First-principles data

Ca2BiSb2 (space group Immm, #71)
functional: hybrid DFT (HSE06)
remark: without LO-TO splitting
highest Γ-point phonon frequency: 183 cm⁻¹

LaInO3 (space group P63/mmc), -2% uniaxial strain along [11-20]
functional: hybrid DFT (HSE06)
volume: 15.5 Å³ per atom
measured: unstrained LaInO3 (Pnma): volume = 13.97 Å³/atom (295 K, diffraction)

double perovskite Ba2LuNbO6
functional: HISS+SOC
theoretical Eg: 5.36 eV

MoSiC2 (space group R3m, #160)
functional: DFT (r2SCAN)
D_calc: 5.290 g/cm³
⟨dNN⟩: 1.929 angstrom
cell length a: 3.106 angstrom
lattice parameter c: 16.68 angstrom
average Mo-site bond length (4 nearest neighbors): 2.049 angstrom

In5PAs2Sb2 (space group C2/m, #12)
functional: PET-MAD-S 1.6 (machine-learned potential)
lowest zone-center optical phonon frequency (negative if imaginary): 33.88 cm⁻¹

AgSbS (space group Pnma, #62)
functional: LAK
remark: doubtful: it includes the strain energy of another functional's geometry
E_f: -0.23 eV/atom

LaYCuZn (space group F-43m)
functional: MS2
volume: 23.2 Å³ per atom

mercury difluoride (HgF2) (space group Pnma, #62)
functional: DFT-PBEsol
theoretical Eg: 0.66 eV

Cu2ZnSiS4 (space group Pc), +1.5% biaxial strain in the (001) plane
functional: DFT-PBEsol
lowest zone-center optical phonon frequency (negative if imaginary): 69.93 cm⁻¹
average ε∞: 7.799
direction-averaged n(0): 2.793

NaScSe2 (space group P-3m1, #164)
functional: DSH
theoretical lowest direct bandgap: 3.590 eV

Mg2Ga3 (space group R-3m, #166)
functional: hybrid DFT (HSE06)
theoretical Eg: 0.00 eV

Ti6Cd2Cu (space group Fmmm, #69), +1.5% uniaxial strain along [010]
functional: DFT (r2SCAN)
theoretical Eg: 0.00 eV